Calculated properties

At the rigid-ion Morse (force field) level, rutile titanium dioxide (+1.5% biaxial strain in the (100) plane) shows a lowest zone-center optical phonon frequency (negative if imaginary) of 230.7 cm⁻¹.

According to rVV10, FeVP$_{2}$S$_{6}$ (C2) (at 1 GPa) has a magnetic moment of 0.1 μ_B/atom.

According to PBEsol, HfZr (P-6m2) (-1.5% biaxial strain in the (0001) plane) has a DOS within ~0.2 eV of E$_{F}$ of 0.921 states/eV per atom and a mean in-plane normal stress in the tension-positive convention of -2.768 GPa.

According to LDA, W2Pt (Fm-3m) has a DOS within ~0.2 eV of E$_{F}$ of 1.079 states/eV per atom and an average v$_{F}$ of 4.769 10⁵ m/s.

At the PBE+D3(BJ) level, W3MoSe4Te4 (Cm) shows an a of 27.23 Å, a length of lattice vector b of 3.382 Å, a c of 5.852 Å, a mass density of 9.291 g/cm3, a mean distance to the closest neighbouring atom of 2.595 Å and a lattice parameter β (conventional cell) of 102.2 deg.

At the PBEsol level, ferrous chloride (C2/m) (-1.5% biaxial strain in the (001) plane) (remark: not the ground state; doubtful) shows a DOS within ~0.4 eV of E$_{F}$ of 1.000 states/eV per atom.

When unstrained Hg2K (Imma) is measured, the volume is 30.55 Å³/atom (diffraction). At the PET-MAD-S 1.6 (machine-learned potential) level, Hg$_{2}$K (Imma) (+1.2% uniaxial strain along [100]) shows an atomic volume of 32 Å³ per atom.

At the SevenNet-l3i5 (machine-learned potential) level, CoCu (P-6m2) shows a lowest zone-center optical phonon frequency (negative if imaginary) of 125.4 cm⁻¹.